First-principles data

Pt₂Al₃ [P3̄m1, #164] / PW91 / volume 16.5 Å³/atom
ordered GaSe₀.₇₅S₀.₂₅ [P3m1, #156] / PET-OMAD-S+D3(BJ) (machine-learned potential) / volume 22.2 Å³/atom
Sr₂GaTaO₆ [I4/m, #87], -0.5% (001) biaxial strain / DFT (PBE) / volume 12.6 Å³/atom; vs expt.: unstrained Sr2GaTaO6 (I4/m): volume = 12.27 Å³/atom (298 K, diffraction)
LuScO2Cl2 [P4mm] / optB88-vdW / volume 16.1 Å³/atom
W2N [P-31m], -1% biaxial strain in the (0001) plane / PET-OMat-S (machine-learned potential) / volume 12.4 Å³/atom
rocksalt HfC, -1% (001) biaxial strain / PET-OMat-S (machine-learned potential) / volume 12.3 Å³/atom
Cs₂AgScCl₆ [P3̄m1, #164] / DFT (PBEsol) / volume 28.6 Å³/atom
ordered Mg₀.₅Cd₀.₅S [R3̄m, #166], -0.75% (0001) biaxial strain / PET-OMat-S (machine-learned potential) / volume 19.2 Å³/atom
NbSiC₂ [P6₃mc, #186] / PET-OMAD-S (machine-learned potential) / volume 12.2 Å³/atom
MnZnO₂ [Pmc2₁, #26] / PET-OMat-S (machine-learned potential) / volume 13.3 Å³/atom
AuInSn [P3m1, #156] / DFT (PBE) / volume 25.1 Å³/atom
ScTaO₄ [P4̄m2, #115], at p = 1.5 GPa / DFT (PBE) / volume 10.6 Å³/atom
LaOs₃Si₂ [P6/mmm, #191] / DFT (PBEsol) / volume 16.6 Å³/atom
CuCdGaO₃ [P3m1, #156] / DFT (PBEsol) / volume 11.0 Å³/atom
ordered W₀.₇₅Mo₀.₂₅O₃ [P4, #75], -3% (001) biaxial strain / r2SCAN+rVV10 / volume 12.8 Å³/atom
NaInF₄ [R3̄m, #166] / DFT (PBE) / volume 13.6 Å³/atom
Ag2InSn [Cmmm], -2% biaxial strain in the (010) plane / DFT (r2SCAN) / volume 20.7 Å³/atom
LiNbO₃ [P4/mbm, #127] / DFT (PBE) / volume 11.5 Å³/atom; vs expt.: LiNbO3 (R3c): volume = 10.62 Å³/atom (300 K, diffraction)
MgAl₂O₄ [Imma, #74] / vdW-DF / volume 9.8 Å³/atom; vs expt.: MgAl2O4 (Fd-3m): volume = 9.87 Å³/atom (diffraction)
cubic BaTiO3 [Pm-3m] / RPBE / volume 13.4 Å³/atom; vs expt.: volume = 12.89 Å³/atom (diffraction)
BaMgF₂Cl₂ [R3̄m, #166] / DFT (PBE) / volume 23.0 Å³/atom
ZrWN₂ [P6̄, #174], -1% (0001) biaxial strain / DFT (PBEsol) / volume 11.4 Å³/atom
ordered NiGe₀.₅Si₀.₅ [P2₁, #4] / DFT (PBEsol) / volume 11.9 Å³/atom
NiCl2 [P42nm] / DFT-LDA / volume 16.7 Å³/atom; vs expt.: NiCl2 (R-3m): volume = 20.31 Å³/atom (diffraction)
LiFeO₂ [I4₁/amd, #141] / DFT (PBE) / volume 9.2 Å³/atom
stannite Cu₂HgSnSe₄ [I4̄2m, #121] / PET-MAD-S 1.6 (machine-learned potential) / volume 24.7 Å³/atom; vs expt.: volume = 24.25 Å³/atom (diffraction)
AlSb [P4/mmm] / CHGNet 0.3.0 (machine-learned potential) / volume 22.8 Å³/atom; vs expt.: AlSb (F-43m): volume = 28.86 Å³/atom (diffraction)
C36 TiCo₂ / MEAM (force field) / volume 12.1 Å³/atom; vs expt.: TiCo2 (Fd-3m): volume = 12.55 Å³/atom (diffraction)
Ti₂NbN₃ [Immm, #71], under uniaxial strain of -0.75% in the [100] direction / DFT (PBE) / volume 10.0 Å³/atom
beta-LiGaO₂, +0.5% (010) biaxial strain / DFT (PBE) / volume 11.2 Å³/atom; vs expt.: unstrained LiGaO2 (Pna21): volume = 10.75 Å³/atom (diffraction)
B₂NP [P3m1, #156] / DFT (PBE) / volume 8.9 Å³/atom
ZnGaAlO₄ [Imma, #74], -1.2% (001) biaxial strain / SevenNet-l3i5 (machine-learned potential) / volume 10.2 Å³/atom